formula; space group; system; theory; remark; result; experimental value
trigonal S1 Te5 Ti3; P3m1, No. 156; -; r2SCAN+rVV10; -; lowest optical phonon at the zone centre (negative if imaginary) 20.71 cm⁻¹; -
PoAl2S4; I4/m; -; TM; -; formation energy -0.85 eV per atom; -
trigonal Hf2 S3 Se3 Sn1; P3m1, No. 156; -; r2SCAN meta-GGA; -; hole mass (harmonic mean over directions) 0.288 m_e; -
orthorhombic Ba1 Ca1 Mg1; Imma, No. 74; -; DFT-LDA; -; density of states within about 0.2 eV of the Fermi level 1.261 states/eV per atom; -
rhombohedral Co1 Ru1 Si3 V1; R3m, No. 160; -; HSE06 hybrid DFT; -; volume 13.8 Å³ per atom; -
rhombohedral At1 O6 Rb1 Sr2; R-3, No. 148; -; r2SCAN meta-GGA; without LO-TO splitting; highest zone-center phonon frequency 660 cm⁻¹; -
α-anhydrous magnesium chloride; R-3m, No. 166; -; PET-MAD-S 1.6+D3(BJ) (machine-learned potential); -; volume 22.1 Å³ per atom; volume 21.88 Å³/atom (diffraction)
cubic perovskite SrFeO3; Pm-3m; +1.5% uniaxial strain along [001]; HISS; -; "density of states within about 0.2 eV of the Fermi level 0.076 states/eV per atom; spin polarisation near the Fermi level 100 %; largest spin moment on one atom 3.753 μB; energy relative to the unstrained cell 1.774 meV/atom; uniaxial stress, positive in tension 3.326 GPa"; unstrained SrFeO3 (cubic perovskite, Pm-3m): ordered moment 2.7 μB (for Fe, 77 K, stoichiometric, helical order)